Task: estimate the r2SCAN result for Fe₄Si₇Ta₄ (I4/mmm).
Answer: volume 13.1 Å³/atom

Task: estimate the r2SCAN result for C₃La₂N₆ (C2/m).
Answer: volume 15.0 Å³/atom

Task: estimate the r2SCAN+rVV10 result for Cu3TaSe4 (I-42m).
Answer: volume 21.5 Å³/atom

Task: estimate the r2SCAN+rVV10 result for Ba2PrAlSe5 (Cmc21).
Answer: volume 30.1 Å³/atom

Q: What does r2SCAN+U give for O₂₂V₉ (P1̄)?
A: The volume is 12.3 Å³/atom.

Q: What does HSE06 give for CuO₃Ta (R3̄c)?
A: The volume is 11.1 Å³/atom.

Task: estimate the r2SCAN0 result for NaCaP (F-43m).
Answer: volume 25.7 Å³/atom

Task: estimate the r2SCAN result for C15b Cu₅Zr.
Answer: volume 13.2 Å³/atom

Task: estimate the r2SCAN result for CaN₃W (C2/m).
Answer: volume 14.5 Å³/atom

Task: estimate the r2SCAN result for Hf₃NPt (Cmcm).
Answer: volume 16.5 Å³/atom

Task: estimate the r2SCAN result for NP₂Zr₆ (P6̄2m).
Answer: volume 17.4 Å³/atom

Task: estimate the r2SCAN+rVV10 result for GeHfO₄ (I4₁/amd).
Answer: volume 11.5 Å³/atom
When GeHfO4 (I41/a) is measured, the volume is 10.34 Å³/atom (diffraction).

Q: What does HSE06+D3 give for Br₆SbTl₃ (P2₁/c)?
A: The volume is 35.4 Å³/atom.

Q: What does r2SCAN give for LiO₂Sc (I4₁/amd)?
A: The volume is 10.1 Å³/atom.

Task: estimate the r2SCAN result for Cd2ZnS3 (Imm2).
Answer: volume 23.2 Å³/atom

Q: What does r2SCAN+rVV10 give for kesterite-type Cu₂GeS₄Zn?
A: The volume is 18.3 Å³/atom.

Task: estimate the r2SCAN+U+rVV10 result for MgO₅V₂ (Cmcm).
Answer: volume 12.5 Å³/atom

Q: What does r2SCAN give for CLa₃Sb (Cmcm)?
A: The volume is 28.3 Å³/atom.

Task: estimate the r2SCAN+rVV10 result for NaSi (C2/c).
Answer: volume 23.2 Å³/atom
Experimentally, NaSi (C2/c) has a volume of 24.23 Å³/atom (293 K, diffraction).

Task: estimate the r2SCAN+rVV10 result for Br₅Cd₂K (P2₁/m).
Answer: volume 33.2 Å³/atom

Task: estimate the r2SCAN result for NaNi₃O₆ (C2/m).
Answer: volume 11.5 Å³/atom

Task: estimate the r2SCAN+U result for CuO₃V (C2/c).
Answer: volume 12.2 Å³/atom

Q: What does r2SCAN give for Hf₄KSe₈ (R3̄m)?
A: The volume is 30.9 Å³/atom.

Q: What does r2SCAN give for YGe3 (Cmcm)?
A: The volume is 20.7 Å³/atom.

Task: estimate the r2SCAN result for Au₅NdPd₆ (Immm).
Answer: volume 17.1 Å³/atom

Task: estimate the r2SCAN result for ScTiB4 (P6/mmm).
Answer: volume 9.2 Å³/atom

Q: What does r2SCAN give for Fe₄Ni (Fmmm)?
A: The volume is 11.5 Å³/atom.

Task: estimate the r2SCAN result for In₂NY₄ (I4/mmm).
Answer: volume 25.4 Å³/atom

Task: estimate the HSEsol result for ordered Mg₀.₅Zn₀.₅Te (P4̄m2).
Answer: volume 30.5 Å³/atom

Task: estimate the HSE06 result for Ba₃O₄Zn (R3̄c).
Answer: volume 18.6 Å³/atom

Q: What does r2SCAN give for ordered Cd₀.₅Zn₀.₅Se (P4̄m2)?
A: The volume is 25.6 Å³/atom.

Q: What does r2SCAN give for B₄Be₂Zr₃ (C2/m)?
A: The volume is 11.2 Å³/atom.